DFT results

Q: What does HSE give for tetragonal ordered Hg0.6Zn0.4S (space group I-4m2, tetragonal) (uniaxially strained by +0.5% along [001])?
A: The a-axis lattice constant is 4.014 Å, the c lattice constant is 29.11 Å, the density is 6.322 g cm⁻³, the average nearest-neighbour interatomic distance is 2.446 Å, the minimum first-shell distance around S is 2.375 Å and the maximum first-shell bond length around sulfur is 2.555 Å.

Q: What does r²SCAN give for orthorhombic Zn6Te5Se (space group I222, orthorhombic)?
A: The a-axis lattice constant is 4.277 Å, the b lattice parameter is 7.315 Å, the c lattice constant is 19.21 Å, the density is 6.128 g cm⁻³ and the average nearest-neighbour interatomic distance is 2.618 Å.

Q: What does r²SCAN give for monoclinic CuAgBiF8 (space group Cm, monoclinic)?
A: The a-axis lattice constant is 9.272 Å, the b lattice parameter is 7.123 Å, the c lattice constant is 4.915 Å, the density is 5.513 g cm⁻³, the average nearest-neighbour interatomic distance is 1.957 Å and the ∠(a, c) of the conventional cell is 98.88 °.

Task: estimate the r²SCAN result for hexagonal PtAu5 (space group P-62m, hexagonal).
Answer: a-axis lattice constant 4.965 Å, c lattice constant 4.831 Å, density 19.00 g cm⁻³, average nearest-neighbour interatomic distance 2.843 Å, minimum first-shell distance around Au 2.820 Å and maximum first-shell bond length around gold 2.936 Å

Task: estimate the r²SCAN result for Ti2ZnN (space group P63/mmc).
Answer: a-axis lattice constant 3.009 Å, c lattice constant 13.32 Å, density 5.569 g cm⁻³, average nearest-neighbour interatomic distance 2.255 Å, minimum first-shell distance around Zn 2.805 Å and maximum first-shell bond length around zinc 3.009 Å

Task: estimate the r²SCAN result for orthorhombic Hf5C4N (space group Immm, orthorhombic).
Answer: a-axis lattice constant 3.270 Å, b lattice parameter 4.612 Å, c lattice constant 16.35 Å, density 12.86 g cm⁻³ and average nearest-neighbour interatomic distance 2.289 Å

Q: What does r²SCAN give for rhombohedral BaCoC2O6 (space group R-3m, rhombohedral) (non-spin-polarized)?
A: The a-axis lattice constant is 4.937 Å, the c lattice constant is 16.58 Å, the density is 4.503 g cm⁻³ and the average nearest-neighbour interatomic distance is 1.521 Å.

Q: What does GGA-PBEsol give for tetragonal TiCo5Al4 (space group P4/mmm, tetragonal)?
A: The a-axis lattice constant is 2.876 Å, the c lattice constant is 14.06 Å, the density is 6.428 g cm⁻³, the average nearest-neighbour interatomic distance is 2.464 Å, the minimum first-shell distance around Al is 2.456 Å and the maximum first-shell bond length around aluminum is 2.876 Å.

Task: estimate the rev-vdW-DF2 result for rhombohedral arsenic (space group R-3m, rhombohedral).
Answer: a-axis lattice constant 3.710 Å, c lattice constant 23.62 Å, density 5.302 g cm⁻³ and average nearest-neighbour interatomic distance 2.534 Å
In experiments on As (A7, R-3m), the density is 5.72 g/cm³ (298 K).

Q: What does HSE06+D3 give for rhombohedral C5N4 (space group R3c, rhombohedral) (under 3 GPa pressure)?
A: The a-axis lattice constant is 8.361 Å, the c lattice constant is 11.02 Å, the density is 1.734 g cm⁻³, the average nearest-neighbour interatomic distance is 1.182 Å, the minimum first-shell distance around N is 1.145 Å and the maximum first-shell bond length around nitrogen is 1.147 Å.
As measured, C5N4 (R3c) at ambient pressure has a = 9.062, c = 11.625 Å.

Q: What does GGA-PBEsol give for CmPt2 (space group Fd-3m) (at 6 GPa)?
A: The a-axis lattice constant is 7.552 Å, the density is 19.66 g cm⁻³, the average nearest-neighbour interatomic distance is 2.824 Å, the minimum first-shell distance around Cm is 3.131 Å, the longest Cm bond length in the first coordination shell is 3.270 Å and the volumetric strain is -3.017 %.

Q: What does r2SCAN+rVV10 give for W2Mo2SeTe7 (space group P3m1) (+1% uniaxial strain along [1-100])?
A: The a-axis lattice constant is 3.540 Å, the c lattice constant is 28.11 Å, the density is 8.386 g cm⁻³, the average nearest-neighbour interatomic distance is 2.696 Å, the minimum first-shell distance around Se is 2.572 Å and the maximum first-shell bond length around selenium is 2.581 Å.

Task: estimate the r²SCAN result for tetragonal BaPt2P (space group I41/amd, tetragonal) ((110)-plane biaxial strain: +3%).
Answer: a-axis lattice constant 5.222 Å, c lattice constant 15.65 Å, density 8.715 g cm⁻³, average nearest-neighbour interatomic distance 2.625 Å, minimum first-shell distance around Ba 3.443 Å and maximum first-shell bond length around barium 3.823 Å

Task: estimate the r²SCAN result for orthorhombic WAlO4 (space group Cmmm, orthorhombic).
Answer: a-axis lattice constant 6.333 Å, b lattice parameter 6.635 Å, c lattice constant 2.827 Å, density 7.682 g cm⁻³, average nearest-neighbour interatomic distance 1.896 Å and minimum first-shell distance around W 1.905 Å
As measured, WAlO4 (C2/m) has a density of 7.69 g/cm³ (single crystal).

Task: estimate the r²SCAN result for MgMn4Se2Te3 (space group I-4m2) (no spin).
Answer: a-axis lattice constant 3.978 Å, c lattice constant 28.92 Å, density 5.695 g cm⁻³ and average nearest-neighbour interatomic distance 2.405 Å

Task: estimate the HSE06+D3 result for monoclinic C16H10HgN4S4 (space group C2, monoclinic) ((001)-plane biaxial strain: -2.4%).
Answer: a-axis lattice constant 22.66 Å, b lattice parameter 4.958 Å, c lattice constant 8.137 Å, density 2.245 g cm⁻³, average nearest-neighbour interatomic distance 1.258 Å and minimum first-shell distance around S 1.631 Å
As measured, C16H10HgN4S4 (C2) has a = 23.066, b = 5.003, c = 8.022 Å (single crystal, 105 K, single-crystal diffraction, on the paper's own axes).